Simulation summary

BaCoSi2, (100) thin film, about 10 Å thick (on the ordered crystal's own axes) by HISS → calculated bandgap energy 0.0 eV
LiTl2TiCl6 in R-3, No. 148 by HSE06 → maximum site-projected spin moment 0.878 Bohr magnetons
Li2SiO3 in Cmc21 by PBEsol → volume 10 Å³/atom [measured: volume 9.84 Å³/atom (diffraction)]
Na2SnF6 in P-31m, No. 162, Hg_Na defect, 1 in 6 by DSH → calculated max. energy gap near EF 5.291 eV, calculated gap between the highest occupied and lowest unoccupied levels 3.669 eV, net spin magnetic moment per cell 1 Bohr magnetons, maximum site-projected spin moment 0.393 Bohr magnetons